Simulation summary

TaAlPt3 (Cmcm) by optB88-vdW (remark: doubtful: it includes the strain energy of another functional's geometry) => enthalpy of formation -0.78 eV per atom
Li2O (Pnma), +1% uniaxial strain along [010] by r²SCAN => lowest optical-branch frequency at the BZ center (negative for an imaginary mode) 157.2 cm⁻¹, average high-frequency dielectric constant 2.868, zero-frequency electronic refractive index (directional average) 1.693 [experiment: unstrained Li2O (Fm-3m): electronic permittivity = 2.68 (infrared reflectivity), refractive index = 1.644 (at 589.3 nm, 293 K)]
LaIrAl (P-62m) by SevenNet-0 (machine-learned potential) (remark: without LO-TO splitting) => maximum zone-center phonon frequency (no LO-TO splitting) 289 cm⁻¹
NiGe (P2_13) by MACE-MPA-0 (machine-learned potential) => enthalpy of formation -0.19 eV per atom
MgZnO2 (P4/mmm) by PBEsol+D3(BJ) => enthalpy of formation -2.27 eV per atom
In2CuAu (Amm2) by GGA-PBEsol => volume 19.3 Å^3/atom
SrO2 (Immm), at 5 GPa by vdW-DF3-opt2 => volume 14.3 Å^3/atom [experiment: SrO2 (I4/mmm) at ambient pressure: volume = 13.76 Å³/atom (diffraction)]
ScZrRuCu (Imm2) by HSE12s => DOS within ~0.4 eV of EF 0.493 states/eV per atom
La2SeF2Cl2 (R-3m), -2.4% uniaxial strain along [1-100] by rVV10 => lowest optical-branch frequency at the BZ center (negative for an imaginary mode) 53.77 cm⁻¹
SrCaSc4O8 (F-43m), +0.75% biaxial strain in the (110) plane by LDA => calculated direct band gap 3.834 eV
Ba2RuTlO6 (Fm-3m) by HSE (remark: not the ground state) => volume 14.3 Å^3/atom
YSc2Pd3 (P4/mmm) by r²SCAN => calculated band gap 0.00 eV
ZnSiAs2 (Pna2_1) by AM05 (remark: doubtful: it includes the strain energy of another functional's geometry) => enthalpy of formation -0.17 eV per atom [experiment: ZnSiAs2 (I-42d): formation enthalpy = -92.9 kJ/mol]
InGa4AsBi4 (R3m), on the lattice of InGa4AsSb4 by r²SCAN => nearest-neighbor distance averaged over all atoms 2.615 Å, mean Bi-site bond distance (CN = 4) 2.693 Å
YTi2InC (P4/mmm) by SOGGA => DOS within ~0.2 eV of EF 0.796 states/eV per atom, G_VRH 88.37 GPa, isotropic Young's modulus in the Voigt–Reuss–Hill (VRH) scheme 214.9 GPa, second-order elastic constant C11 269.5 GPa, second-order elastic constant C12 85.84 GPa, second-order elastic constant C13 39.52 GPa
TaNb2W3 (P4/mmm) by TPSS => volume 16.8 Å^3/atom
CuPS3 (P42/mnm), +3.6% uniaxial strain along [001], other dimensions held by r²SCAN => elastic strain energy 7.665 meV atom⁻¹, uniaxial stress σ (positive in tension) 3.212 GPa
TaRuAs (F-43m), +3% biaxial strain in the (111) plane, other dimensions held by evGW0@r2SCAN => calculated band gap 0.43 eV
VPt (P4/mmm), +2% uniaxial strain along [001] by MEAM (force field) (remark: without LO-TO splitting) => maximum zone-center phonon frequency (no LO-TO splitting) 256 cm⁻¹
Hf2GaC (R3m) by WC (remark: doubtful: it includes the strain energy of another functional's geometry) => enthalpy of formation -0.82 eV per atom
LiAgF2 (P6_3/mmc) by r²SCAN (remark: without LO-TO splitting) => maximum zone-center phonon frequency (no LO-TO splitting) 574 cm⁻¹
Fe2Sn3Si (I4mm) by GGA-PBEsol => DOS within ~0.4 eV of EF 0.658 states/eV per atom, spin polarization near the Fermi level 19.95 %, G_VRH 41.38 GPa, isotropic Young's modulus in the Voigt–Reuss–Hill (VRH) scheme 110.1 GPa, max. Γ phonon freq. (computed cell) 305.2 cm⁻¹, maximum atom-resolved spin moment 0.350 Bohr magnetons
BeCd2Zn2Te5 (R3m), on the lattice of BeHg2Zn2Te5 by HISS => calculated direct band gap 2.241 eV
YGeTe (P4/nmm) by r²SCAN (remark: doubtful: it includes the strain energy of another functional's geometry) => enthalpy of formation -1.02 eV per atom
FeAsO4 (I4_1md) by GGA-PBEsol => second-order elastic constant C13 142.9 GPa, second-order elastic constant C33 570.5 GPa, second-order elastic constant C44 156.7 GPa, maximum atom-resolved spin moment 0.834 Bohr magnetons, Hill-averaged Poisson ratio 0.270, polycrystalline P-wave velocity 8.286 km/s [experiment: FeAsO4 (P21/c): ordered moment = 4.01 μB (for Fe, 4.2 K, time-of-flight neutron powder diffraction)]
Ruddlesden-Popper Ba2ZrO4 by SOGGA11-X => calculated band gap 6.82 eV
LaBrI2 (Cmcm), +3% biaxial strain in the (010) plane, other dimensions held by LDA => calculated direct band gap 2.478 eV
CaAuMgSi2 (I-4m2) by GGA-PBEsol => DOS within ~0.2 eV of EF 0.213 states/eV per atom, G_VRH 49.04 GPa, isotropic Young's modulus in the Voigt–Reuss–Hill (VRH) scheme 122.2 GPa, second-order elastic constant C11 135.3 GPa, second-order elastic constant C12 43.15 GPa, second-order elastic constant C13 49.84 GPa
MgCd2HgS4 (P3m1) by GGA-PBEsol => lowest optical-branch frequency at the BZ center (negative for an imaginary mode) 27.31 cm⁻¹
Hg3ZnSeS2Te (Cm) by HSE => enthalpy of formation -0.39 eV per atom
Au2Ag8InSb (C2/m), at 2.5 GPa by r²SCAN (remark: without LO-TO splitting) => maximum zone-center phonon frequency (no LO-TO splitting) 163 cm⁻¹
PtTe2 (P-3m1) by LDA => DOS within ~0.4 eV of EF 0.401 states/eV per atom